Simulation summary

## TiO(SO3) (P2_1/c)
r2SCAN+U+rVV10 results
computed energy gap: 2.50 eV

## Rb4Pd2O(AsO4)2 (P4_2/m)
DFT-HSE06 results
computed energy gap: 3.03 eV

## La3Co2C3 (lanthanum cobalt carbide) (Cm)
DFT-r2SCAN results
computed energy gap: 0.00 eV

## MgGeO3 perovskite
DFT-HSE06 results
computed energy gap: 4.94 eV
experiment: MgGeO3 (Pbca): optical gap 5.68 eV (polycrystal, 295 K, diffuse reflectance)

## Mg2Si3Te6S2 (C2)
DFT-HSE06 results
computed energy gap: 2.27 eV

## Li7CdMn6S7Br7 (R3)
r2SCAN+U+rVV10 results
computed energy gap: 3.22 eV

## CaAgCoF6 (calcium silver cobalt fluoride) (Pc)
r2SCAN+U results
computed energy gap: 0.71 eV

## Li24Zr6O19(O2)5 (Cm)
DFT-HSE06 results
computed energy gap: 4.21 eV